formula; space group; system; method; remark; result; measured
GaNi₅Fe₂; No. 123; -; DFT-r2SCAN; -; bulk modulus 196 GPa; -
NaV₃O₈ (sodium trivanadate); No. 11; -; DFT-r2SCAN; -; "shear modulus 36 GPa; Young's modulus 88 GPa"; -
MgY₂Ge₂; No. 127; -; DFT-r2SCAN; -; "shear modulus 62 GPa; Young's modulus 147 GPa"; -
TeO₃ (tellurium trioxide); No. 167; -; DFT-r2SCAN; -; "electronic permittivity behind the polarons 4.50; static permittivity behind the polarons 12.5; mean energy of the longitudinal polar phonons 70 meV"; -
antiperovskite InLa₃O (111); No. 221; -; r2SCAN+rVV10; -; work function 3.3 eV; -
PdRh₃ (103); No. 123; -; DFT-r2SCAN; -; work function 5.0 eV; -
CrO₅P; No. 85; -; r2SCAN+rVV10; -; volume 11 Å³ per atom; -
Zn₂MgTe₃ (010); No. 9; -; band alignment in G0W0 (on r2SCAN's bands); -; "ionisation energy by G0W0 6.53 eV; electron affinity by G0W0 3.53 eV; margin for making hydrogen at pH 7 by G0W0 0.49 eV; margin for making oxygen at pH 7 by G0W0 1.28 eV; limiting margin for splitting neutral water by G0W0 at the most stable face 0.49 eV"; -
COF2; P-421m; -; r2SCAN+rVV10; -; magnetic moment 0.0 μB per atom; -
zircon-type lutetium orthovanadate; No. 141; -; DFT-HSE06; -; calculated least direct gap 4.49 eV; band gap 3.87 eV (luminescence excitation spectra)
BaSe₂S (011); No. 4; -; DFT-r2SCAN; -; surface energy 0.4 J/m²; -
GaNb₃C; No. 63; -; DFT-r2SCAN; -; formation energy -0.6 eV per atom; -
ScY₃O₆; No. 148; -; DFT-HSE06; -; "calculated least direct gap 6.22 eV; calculated band gap with spin-orbit coupling 6.20 eV"; -
Rh₃Ti; No. 221; -; DFT-r2SCAN; -; "root-mean-square Fermi velocity 4.92 10⁵ m/s; plasma frequency along a 6.09 eV; plasma frequency along b 6.09 eV; plasma frequency along c 6.09 eV"; -
zinc-blende lithium fluoride; -; -; DFT-HSE06; -; calculated least direct gap 10.10 eV; LiF (Fm-3m): band gap 13.6 eV (direct)
Al₃₅CoAs₃₆; No. 164; -; DFT-r2SCAN; -; bulk modulus 94 GPa; -
Cu₃Ni₂Li; No. 166; -; DFT-r2SCAN; -; calculated band gap 0.0 eV; -
Ga8GeSi7O28; P1; -; DFT-r2SCAN; -; "density 4.35 g/cm³; energy above competing phases 37 meV/atom; cohesive energy 5.63 eV/atom"; -
ZrZn3; P63/mmc; -; DFT-r2SCAN; -; magnetic moment 0.0 μB per atom; -
GaTmTe₂; No. 166; -; DFT-HSE06; 4f levels left out; calculated band gap 0.1 eV; -
PdNb₃; No. 65; -; DFT-r2SCAN; -; volume 17 Å³ per atom; -
Sn₁₂Ag₃Hf₂₀Lu; No. 162; spin-unpolarized; DFT-r2SCAN; -; calculated band gap 0.0 eV; -
ScAl(BO3)2; R-3; -; DFT-r2SCAN; -; "shear modulus 112 GPa; Young's modulus 284 GPa"; -
ordered Hf₀.₁₂₅Zr₀.₈₇₅Mo₂O₈; No. 12; -; rev-vdW-DF2; -; formation energy -2.5 eV per atom; -
Ni₅Ge₃ (313̄); No. 15; spin-unpolarized; DFT-r2SCAN; -; work function 4.9 eV; -
Ge₃AsP₂; No. 12; -; r2SCAN+rVV10; -; volume 22 Å³ per atom; -
Co₁₃Y₃B₂; No. 191; -; DFT-r2SCAN; -; "largest atomic moment 1.92 μB; magnetisation 0.88 T; size of the spin polarisation at Fermi level 67 %; lead of parallel spins over the best other order 4 meV per magnetic atom"; -
SnAg₄P₁₀; No. 160; -; DFT-r2SCAN; -; "shear modulus 37 GPa; Young's modulus 94 GPa"; -
ScSbTe₃; No. 160; -; r2SCAN+rVV10; -; "density 5.84 g/cm³; energy above competing phases 13 meV/atom; cohesive energy 3.65 eV/atom"; -
Al₂CS; No. 33; -; DFT-r2SCAN; -; "density 2.67 g/cm³; energy above competing phases -34 meV/atom; cohesive energy 5.17 eV/atom"; -
huntite-type erbium iron borate; No. 155; -; r2SCAN+U; -; formation energy -2.5 eV per atom; -
Zr2CoCuGe2; P3m1; -; DFT-r2SCAN; -; bulk modulus 148 GPa; -